First-principles data

trigonal Sr$_2$CaO$_3$ (space group P$\bar{3}$m1)
functional: r2SCAN with the gap of HSE06, with independent particles
film k at 532 nm: 0.00
refractive index n of the film at 532 nm: 1.86

rhombohedral Y$_2$CuSe (space group R$\bar{3}$m)
functional: r2SCAN+rVV10
crystallographic density D$_x$: 5.66 g/cm3
signed distance to the hull of all other phases (positive above): 95 meV per atom
energy of cohesion: 4.95 eV atom⁻¹
electronic DOS g(E$_F$): 0.68 per eV per atom

nickel orthosilicate spinel
functional: r2SCAN+U
calculated minimum direct band gap: 3.71 eV

β-sodium gallate
functional: r2SCAN+rVV10
magnetic moment per atom: 0.0 Bohr magnetons per atom

Ag2InGaSe4 (space group I-4)
functional: HSE06 with spin-orbit coupling where it matters, at 300 K
density of states effective mass for electrons m$_{de}$ with the HSE06 hybrid functional: 0.11 m₀

monoclinic MgSiAsP (space group Cc), temperature: 300
functional: derived from AMSET without the carriers' screening of phonons (r2SCAN's bands fitted to HSE06's, with spin-orbit coupling), and from the phonons' Boltzmann equation (r2SCAN)
ZT_max (n-type, T = 600 K, κ$_{ph}$ scaled from 300 K): 0.0692

ErZnAsO (space group P4/nmm)
functional: DFT-HSE06
enthalpy of formation: -2.0 eV atom⁻¹

hexagonal GaHf$_3$N$_2$ (10$\bar{1}$2) (space group P6$_3$/mmc)
functional: DFT-r2SCAN
E$_{surf}$: 1.9 J m-2

MgAl2O4 spinel (space group Fd-3m)
functional: r2SCAN, from the elastic constants
polycrystalline P-wave velocity V$_P$: 9.79 km s⁻¹
transverse elastic wave velocity v$_t$ of the polycrystalline material: 5.47 km s⁻¹
Debye temperature (T$_D$) derived from the elastic tensor: 844 K
experiment: longitudinal speed of sound = 9700 m/s (spinel, average value), transverse speed of sound = 5.494 km/s (spinel, single crystal, 298 K, Hill average from single-crystal elastic constants), Debye temperature = 863 K (spinel, single crystal, 298 K, from elastic constants, Hill average from single-crystal elastic constants, ultrasonic pulse)

monoclinic Ag$_2$ZnSiO$_4$ (space group Pc)
functional: an optimally tuned hybrid with spin-orbit coupling
calculated electronic band gap: 3.8 eV

orthorhombic Nd$_4$ZnTe$_3$ (space group Cmmm)
functional: r2SCAN+rVV10
remark: 4f levels left out
calculated electronic band gap: 0.0 eV

triclinic K$_2$Cu$_3$Ge$_5$O$_{14}$ (space group P$\bar{1}$)
functional: r2SCAN+U
mean free path at which the normalized cumulative κ$_{ph}$ reaches 0.5 at 300 K in r²SCAN+U BTE calculations: 19.2 nm
four-phonon contribution to the total scattering rate of heat-carrying phonons at 300 K (BTE, r2SCAN+U): 17.0 %

rhombohedral VP$_6$O$_{12}$ (space group R$\bar{3}$)
functional: r2SCAN, with independent particles
film k at 365 nm: 0.73
refractive index n of the film at 365 nm: 2.38

delafossite CuFeO2 (space group R-3m), temperature: 300
functional: Boltzmann equation in the hybrid HSE06
remark: without scattering by spins
mean phonon thermal conductivity at 300 K from Boltzmann transport with the HSE06 hybrid functional: 24.00 W/m·K
lattice thermal conductivity along the least conductive direction at 300 K (BTE, HSE06): 17.87 W/m·K
lattice thermal conductivity anisotropy ratio κ$_{max}$/κ$_{min}$ at 300 K (BTE, HSE06): 2.03
experiment: thermal conductivity = 6 W/(m K) (304 K)

tetragonal ScHf$_2$Sn (0 0 1) (space group P4/mmm)
functional: DFT-r2SCAN
E$_{surf}$: 1.4 J m-2

orthorhombic SrCaTi$_2$O$_6$ (space group Cmcm)
functional: r2SCAN+rVV10
average volume per atom: 11 Å³/atom

orthorhombic BaMnS$_2$ (space group Pnma)
functional: DFT-r2SCAN
magnetic moment per atom: 0.0 Bohr magnetons per atom

monoclinic Ca$_6$AuGa (space group P2$_1$/m), gap: HSE06, wavelength: 248, period: 100, width: 30, height: 150
functional: Meep, on r2SCAN
wire-grid PER at 248 nm: 13.8 dB
TM transmittance of the wire-grid polarizer at 248 nm: 44 %

tetragonal Pd$_5$CdAs (space group P4/mmm)
functional: DFT-r2SCAN
ρ(300 K) for 8 nm × 8 nm wire (r2SCAN, SOC-corrected where applicable): 19.6 μΩ cm
Drude relaxation time at 300 K (r2SCAN, with any spin-orbit correction): 24.2 fs
r2SCAN Ziman electron-phonon resistivity at 77 K, SOC-corrected where applicable: 1.55 μΩ cm
r2SCAN plasma frequency: 4.84 eV
(1/ρ)(dρ/dT) of the phonon-limited resistivity at 300 K in r2SCAN with any SOC correction: 0.353 % per K
ratio of worst-direction to best-direction resistivity in r2SCAN, after any SOC correction: 1.17

monoclinic RbCuHfSe$_3$ (space group P2$_1$/m)
functional: DFT-r2SCAN
average volume per atom: 26 Å³/atom

cubic La$_3$ScO$_6$ (space group Ia$\bar{3}$)
functional: DFT-HSE06
calculated electronic band gap: 3.9 eV

tetragonal HoAgTe$_2$ (space group P$\bar{4}$2$_1$m)
functional: HSEsol
enthalpy of formation: -1.1 eV atom⁻¹

orthorhombic Ca$_3$Sn$_2$O$_7$ (space group Cmc2$_1$)
functional: G0W0@r2SCAN
calculated minimum direct gap minus fundamental gap from G0W0, excluding exciton binding: 0.06 eV

zincblende magnesium sulfide
functional: r2SCAN+rVV10, quasi-harmonic to first order
α$_V$/3 at 300 K (r2SCAN): 5.1 10⁻⁶/K
r2SCAN average linear TEC in the range 300–1000 K: 6.3 10⁻⁶/K
average Grüneisen parameter at 300 K (r2SCAN): 0.58
(∂P/∂T)_V at 300 K (r2SCAN): 0.92 MPa/K
experiment: MgS (cubic, Fm-3m): linear thermal expansion coefficient = 14.6 10⁻⁶/K

tetragonal SrAsBr (space group P4/nmm)
functional: r2SCAN+rVV10
enthalpy of formation: -1.6 eV atom⁻¹

orthorhombic Sc$_4$O$_4$TeS$_2$ (space group Amm2)
functional: DFT-HSE06
calculated minimum direct band gap: 1.21 eV

tetragonal Sr$_2$InTaO$_6$ (space group I4/m)
functional: DFT-HSE06
magnetic moment per atom: 0.0 Bohr magnetons per atom

hexagonal CaSc$_4$Ge$_3$O$_{13}$ (space group P6$_3$)
functional: DFT-r2SCAN
crystallographic density D$_x$: 4.25 g/cm3
signed distance to the hull of all other phases (positive above): 116 meV per atom
energy of cohesion: 6.06 eV atom⁻¹

monoclinic Cd$_3$SbI$_2$Cl (space group Pm)
functional: r2SCAN+rVV10
magnetic moment per atom: 0.0 Bohr magnetons per atom

PrP2 (space group P21/c)
functional: r2SCAN+rVV10
remark: 4f moments left out
magnetic moment per atom: 0.0 Bohr magnetons per atom

orthorhombic TiGeO$_4$ (space group Cmmm)
functional: r2SCAN+rVV10
average volume per atom: 10 Å³/atom

orthorhombic Sc$_4$O (space group Cmce)
functional: r2SCAN+rVV10
remark: the magnetic order is undecided
highest magnetic moment on any atom: 0.23 Bohr magnetons
magnetization: 0.31 T
abs(P(E$_F$)): 50 %
FM stabilisation energy against the most favourable competing order: 3 meV per magnetic atom